DFT results

Within rev-vdW-DF2, GeP in P-3m1, #164 is found to have a volume per atom of 20.4 Å³ per atom. Measurements on GeP (C2/m) find a volume of 20.75 Å³/atom (90 K, diffraction). HgZnO2 in C2/c, #15 (-1.5% biaxial strain parallel to (001)) was studied in DFT-r2SCAN, where its volume per atom equals 13.1 Å³ per atom. Na2SiP2 in Ibam, #72 was studied in DFT-r2SCAN, where its volume per atom equals 21.8 Å³ per atom. Within MACE-MPA-0 (machine-learned potential), CdB2SiO6 in R-3, #148 is found to have a volume per atom of 9.4 Å³ per atom.